Simulation summary

orthorhombic bismuth selenoiodide (space group Pnma, No. 62) by r2SCAN meta-GGA -> volume 35 A^3/atom [measured: volume = 32.34 Å³/atom (293 K, diffraction)]
defect chalcopyrite zinc indium selenide by PET-OMat-S+D3(BJ) (machine-learned potential) -> volume 27 A^3/atom [measured: volume = 26.60 Å³/atom (diffraction)]